Simulation summary

At the HSE06 hybrid DFT level, RbRe2O6 in Fd-3m, cubic shows a calculated band gap of 0.00 eV.
At the r2SCAN meta-GGA level, Al3As2Sb in P3m1, trigonal (keeping the Ga3As2Sb lattice) shows a calculated band gap of 1.09 eV.
At the HSE06@PBE level, ZrPtS4 in P2/m shows a calculated band gap of 1.22 eV.
According to r2SCAN meta-GGA, ScPb2NbO6 in Amm2 (-1% biaxial strain in the (001) plane) has a calculated band gap of 3.11 eV. Experiment gives unstrained ScPb2NbO6 (alloy, Pm-3m) a band gap of 3.2 eV (optical absorption edge).